Relaxed structures from a DFT study of W on B's site in BN (F-43m)

They can include metastable forms and reference structures, such as a clean host or a free molecule. Learned potentials proposed many of the starting structures, and made any amorphous part.

A periodic cell (B63N64W, net moment 3 μB), relaxed in DD-RSH-CAM with forces of up to 0.17 eV/Å left:
128
Lattice="-7.2194 0 7.2194 0 7.2194 7.2194 -7.2194 7.2194 0" pbc="T T T"
B -1.806 3.617 1.81
B -3.603 5.413 1.81
N -2.708 2.707 2.709
N -4.512 4.511 2.709
N -6.32 6.319 2.71
N -8.119 8.118 2.71
B -5.415 1.804 3.614
B -3.61 3.609 3.612
B -9.028 5.41 3.619
B -5.415 5.414 3.613
B -1.806 5.413 3.614
B -7.22 7.218 3.614
B -3.616 7.224 3.607
B -9.024 9.023 3.614
B -5.412 9.027 3.619
B -7.214 10.822 3.607
N -4.513 2.706 4.514
N -6.317 4.513 4.512
N -2.707 4.511 4.514
N -8.123 6.315 4.513
N -4.514 6.316 4.512
N -9.926 8.121 4.512
N -6.317 8.121 4.513
N -8.123 9.924 4.512
B -9.036 3.623 5.412
B -5.415 3.614 5.414
B -10.815 5.402 5.413
B -7.22 5.415 5.416
B -3.614 5.414 5.414
B -9.024 7.218 5.416
B -5.416 7.219 5.416
B -10.826 9.022 5.414
B -7.22 9.021 5.416
B -3.625 9.035 5.413
B -9.024 10.823 5.414
B -5.404 10.813 5.412
N -6.324 2.713 6.318
N -8.124 4.515 6.315
N -4.514 4.513 6.315
N -9.924 6.314 6.315
N -6.318 6.317 6.317
N -2.712 6.323 6.319
N -11.728 8.113 6.319
N -8.122 8.12 6.317
N -4.516 8.123 6.315
N -9.926 9.924 6.315
N -6.315 9.921 6.315
N -8.116 11.724 6.318
B -7.225 3.618 7.224
B -9.025 5.414 7.224
B -5.416 5.415 7.22
B -10.822 7.213 7.224
B -7.22 7.218 7.221
B -3.617 7.223 7.224
B -9.024 9.021 7.22
B -5.415 9.023 7.223
B -12.583 9.077 7.248
B -10.83 10.828 7.223
B -7.215 10.819 7.224
B -3.61 10.828 7.218
B -9.075 12.579 7.248
N -8.124 2.722 8.122
N -9.926 4.513 8.125
N -6.317 4.515 8.123
N -11.719 6.314 8.121
N -8.122 6.317 8.122
N -4.516 6.316 8.123
N -9.924 8.121 8.123
N -6.318 8.12 8.122
N -2.721 8.122 8.121
N -8.123 9.922 8.123
N -4.514 9.924 8.125
N -11.701 9.957 8.123
N -9.958 11.7 8.123
N -6.316 11.715 8.122
N -13.367 8.297 8.283
N -8.292 13.36 8.282
B -5.412 3.62 9.03
B -7.222 5.415 9.027
B -3.621 5.41 9.03
B -9.024 7.217 9.027
B -5.416 7.22 9.027
B -10.819 9.027 9.03
B -7.218 9.022 9.027
B -3.617 9.024 9.03
B -9.028 10.817 9.03
B -5.414 10.82 9.029
B -12.593 7.239 9.061
B -14.419 9.066 9.06
B -7.24 12.59 9.06
B -9.065 14.417 9.061
N -8.123 4.515 9.93
N -9.924 6.315 9.93
N -6.317 6.315 9.926
N -8.123 8.121 9.927
N -4.516 8.121 9.93
N -9.928 9.927 9.923
N -6.317 9.922 9.93
N -11.731 11.73 9.923
N -11.706 8.122 9.951
N -13.536 9.952 9.952
N -8.123 11.704 9.951
N -9.953 13.534 9.951
B -7.22 7.218 10.83
B -9.033 9.032 10.815
B -10.829 10.828 10.829
B -7.226 10.834 10.826
B -12.626 12.624 10.815
B -10.824 14.432 10.826
N -8.117 6.322 11.739
N -9.965 8.128 11.693
N -6.323 8.115 11.739
N -11.732 9.925 11.727
N -8.129 9.965 11.692
N -13.53 11.691 11.692
N -9.927 11.731 11.727
N -11.694 13.528 11.693
B -9.09 7.26 12.58
B -7.261 9.091 12.581
B -14.398 12.565 12.581
B -12.569 14.396 12.581
N -8.341 8.346 13.348
N -13.319 13.31 13.348
N -9.968 9.966 13.538
N -11.691 11.69 13.538
W -7.222 7.218 14.367
B -9.077 9.078 14.425
B -12.582 12.578 14.425

A periodic cell (B63N64W, charge -2, net moment 5 μB), relaxed in HSE06:
128
Lattice="-7.2194 0 7.2194 0 7.2194 7.2194 -7.2194 7.2194 0" pbc="T T T"
W -7.22 7.218 0.007
N -2.707 2.706 2.704
N -4.513 4.512 2.704
N -6.319 6.318 2.724
N -8.121 8.119 2.724
B -3.61 3.609 3.609
B -5.42 5.418 3.612
B -7.22 7.218 3.613
B -9.02 9.019 3.612
N -4.513 2.706 4.51
N -6.316 4.513 4.511
N -2.707 4.512 4.51
N -8.124 6.314 4.514
N -4.514 6.315 4.511
N -9.926 8.122 4.511
N -6.316 8.123 4.514
N -8.124 9.924 4.511
B -5.419 3.611 5.419
B -7.221 5.412 5.412
B -3.613 5.417 5.419
B -9.027 7.218 5.412
B -5.413 7.219 5.412
B -10.827 9.019 5.419
B -7.219 9.025 5.412
B -9.021 10.826 5.419
N -6.319 2.725 6.316
N -8.124 4.515 6.313
N -4.514 4.512 6.313
N -9.923 6.314 6.313
N -6.318 6.317 6.316
N -2.727 6.317 6.316
N -11.713 8.12 6.316
N -8.122 8.12 6.316
N -4.517 8.123 6.313
N -9.926 9.924 6.313
N -6.316 9.921 6.313
N -8.121 11.711 6.316
B -7.22 3.612 7.219
B -9.027 5.412 7.218
B -5.413 5.411 7.22
B -10.827 7.219 7.219
B -7.22 7.218 7.219
B -3.613 7.218 7.219
B -9.027 9.026 7.22
B -5.413 9.025 7.218
B -12.605 9.053 7.243
B -10.83 10.828 7.224
B -7.22 10.825 7.219
B -9.054 12.604 7.243
N -8.12 2.725 8.118
N -9.926 4.513 8.121
N -6.315 4.515 8.122
N -11.714 6.318 8.118
N -8.122 6.317 8.119
N -4.517 6.314 8.122
N -9.923 8.123 8.122
N -6.318 8.12 8.119
N -2.726 8.119 8.118
N -8.124 9.921 8.122
N -4.514 9.924 8.121
N -11.696 9.962 8.121
N -9.964 11.694 8.121
N -6.32 11.712 8.118
N -13.322 8.336 8.335
N -8.337 13.32 8.335
B -9.02 3.612 9.02
B -10.826 5.418 9.02
B -7.219 5.411 9.026
B -9.027 7.219 9.026
B -5.413 7.217 9.026
B -10.824 9.03 9.032
B -7.221 9.026 9.026
B -3.613 9.019 9.02
B -12.628 10.834 9.032
B -9.031 10.822 9.032
B -5.42 10.825 9.02
B -10.835 12.626 9.032
B -12.608 7.243 9.052
B -14.415 9.05 9.051
B -7.244 12.606 9.052
B -9.051 14.414 9.052
N -8.124 4.512 9.923
N -9.926 6.314 9.923
N -6.315 6.314 9.921
N -8.124 8.123 9.921
N -4.514 8.122 9.923
N -9.927 9.926 9.926
N -6.316 9.925 9.923
N -11.732 11.73 9.926
N -11.695 8.121 9.962
N -13.536 9.962 9.962
N -8.123 11.694 9.962
N -9.964 13.535 9.962
B -9.021 5.418 10.826
B -10.83 7.225 10.83
B -7.22 7.218 10.826
B -12.628 9.03 10.835
B -9.031 9.03 10.824
B -5.419 9.019 10.826
B -14.432 10.828 10.83
B -10.83 10.828 10.83
B -7.227 10.828 10.83
B -12.628 12.626 10.824
B -9.031 12.626 10.835
B -10.829 14.431 10.83
N -8.121 6.317 11.71
N -9.963 8.121 11.694
N -6.319 8.12 11.71
N -11.731 9.926 11.73
N -8.123 9.962 11.694
N -13.537 11.695 11.694
N -9.928 11.73 11.73
N -11.696 13.535 11.694
B -9.052 7.244 12.607
B -10.835 9.03 12.628
B -7.246 9.05 12.607
B -12.628 10.823 12.628
B -9.031 10.833 12.628
B -14.413 12.606 12.607
B -10.825 12.626 12.628
B -12.607 14.412 12.607
N -8.334 8.333 13.321
N -13.325 13.323 13.322
N -9.963 9.962 13.535
N -11.696 11.694 13.535
B -9.049 9.048 14.413
B -10.83 10.828 14.43
B -12.61 12.609 14.413
